Computed values

Crystal  Symmetry  System  expt.  Method  Remark  Result
AlH3  R-3c  -  -  DFT-LDA  -  VRH shear modulus G 49.88 GPa; Young's modulus E in the Hill approximation 105.5 GPa; stiffness matrix element C11 94.66 GPa; stiffness matrix element C12 -6.71 GPa; stiffness matrix element C13 17.56 GPa
ordered WS₁.₅Se₀.₅  -  atomically thin sheet  -  GLLB-SC  -  hole conductivity effective mass (directional harmonic mean) 0.422 m_0
Pb3HfNb2O9  Cmmm  -1% biaxial strain in the (001) plane  -  DFT (PBEsol)  -  density of electronic states g(E) within roughly 0.4 eV on either side of the Fermi level 0.305 states/eV per atom; ΔE vs. the undeformed cell 3.603 meV/atom; mean in-plane stress (negative in compression) -4.159 GPa
Ge₂C₃  R3m  (0001) biaxial strain, ε = -1%  -  GFN1-xTB (tight binding)  -  density of electronic states g(E) within roughly 0.2 eV on either side of the Fermi level 0.179 states/eV per atom; ΔE vs. the undeformed cell 3.043 meV/atom; mean in-plane stress (negative in compression) -4.441 GPa
gamma-trisilicon tetranitride  -  -  -  PET-OMat-S (machine-learned potential)  -  energy difference ΔE with respect to the P63/m phase 151.7 meV/atom
skutterudite iridium triantimonide  -  -0.8% [111] uniaxial strain  -  DFT (PBEsol)  -  ΔE vs. the undeformed cell 0.724 meV/atom; σ (uniaxial, tension positive) -1.144 GPa
K6HgTe4  P63mc  -  -  DFT (PBE)  -  hole conductivity effective mass (directional harmonic mean) 0.771 m_0
Bi₂SnSb₂Te₇  P3̄m1  external pressure of 0.5 GPa  -  PBEsol+D3(BJ)  doubtful: the gap is so narrow that the bands may be crossed or inverted  calculated minimum vertical band gap 0.131 eV
BiHfSrKO₆  F4̄3m  (001) biaxial strain, ε = +2.25%  -  r2SCAN meta-GGA  -  calculated minimum vertical band gap 1.675 eV
PdPtSe₂S₂  P1̄  -3% [001] uniaxial strain  -  rev-vdW-DF2  -  average volume per atom 21 A^3/atom
AgAuCsCl₃  Ama2  -  -  PBE+D4  doubtful  hole conductivity effective mass (directional harmonic mean) 3.049 m_0
ordered Cd₀.₅Hg₀.₅Te  P3m1  external pressure of 4 GPa  -  DFT-LDA  without LO-TO splitting  highest phonon wavenumber at q = 0 (without LO–TO splitting) 172 cm-1
BiSb3Te6  R3m  -  -  r2SCAN+rVV10  doubtful: it includes the strain energy of another functional's geometry  formation enthalpy -0.2 eV atom⁻¹
TlLiGe  P6₃mc  -  -  r2SCAN meta-GGA  doubtful: it includes the strain energy of another functional's geometry  formation enthalpy -0.1 eV atom⁻¹
ordered Ge₀.₅Si₀.₅O₂  P2₁2₁2  -  -  GW (G0W0 from PBE)  -  calculated E_gap 5.7 eV
TiSeTe  -  sheet  -  HSE06 hybrid DFT  -  calculated E_gap 1.0 eV
ordered In₀.₅Ga₀.₅P  P3m1  (0001) biaxial strain, ε = -2.4%  -  GFN1-xTB (tight binding)  -  ΔE vs. the undeformed cell 12.92 meV/atom; mean in-plane stress (negative in compression) -3.696 GPa
GaAlN2  Pm  -  -  PW91  -  calculated minimum vertical band gap 2.334 eV
ordered W₀.₅Mo₀.₅Te₂  -  atomically thin sheet  -  SCAN  -  CBM depth below vacuum 3.6 eV
Cu2PbO2  C2/c  -  -  PBE+rVV10L  doubtful  hole conductivity effective mass (directional harmonic mean) 1.483 m_0
zirconium silicon telluride (ZrSiTe)  P4/nmm  -  bulk modulus = 40.9 GPa (single crystal, high-pressure single-crystal X-ray diffraction)  MACE-MPA-0 (machine-learned potential)  -  compression modulus 39 GPa
AgLi₄Br₅  I4/mmm  lattice parameters set to Li₄AgCl₅ values  -  vdW-DF-cx  -  calculated E_gap 2.0 eV
scrutinyite-type tin(IV) oxide  -  (010) biaxial strain, ε = +1%  -  DFT-LDA  -  ΔE vs. the undeformed cell 2.328 meV/atom; mean in-plane stress (negative in compression) 3.092 GPa
Ni₁₂Nb₂P₇  P6̄  -  -  DFT (PBE)  -  lattice constant a 9.012 angstrom; cell length c 3.481 angstrom
SnMn₃  P6₃/mmc  (0001) biaxial strain, ε = +1.6%  -  DFT (PBEsol)  -  average volume per atom 14 A^3/atom
K4ZnP2  C2221  -  -  DFT (PBEsol)  doubtful  hole conductivity effective mass (directional harmonic mean) 4.935 m_0
trizinc diarsenide (Zn₃As₂)  Pn3̄m  external pressure of 6 GPa  Zn3As2 (Pn-3m) at ambient pressure: volume = 19.61 Å³/atom (diffraction)  LAK  -  average volume per atom 19 A^3/atom
Cu₃Ni  Cmmm  external pressure of 1.5 GPa  -  EAM (force field)  -  average volume per atom 12 A^3/atom
CoCu  Fd-3m  -  -  MEAM (force field)  -  average volume per atom 12 A^3/atom
cuprite-type argentous oxide  -  -  band gap = 1.2 eV (approximate value)  r2SCAN meta-GGA  -  calculated E_gap 0.2 eV
ordered SnS₀.₅Se₀.₅  -  atomically thin sheet, in-plane uniaxial ε = +3.2%, ⊥ shortest lattice translation  -  LAK  -  IP 4.5 eV
3R-gallium monoselenide  -  (0001) biaxial strain, ε = +1.2%  -  DFT-LDA  -  lowest ω_opt(Γ) (< 0 if imaginary) 57.30 cm-1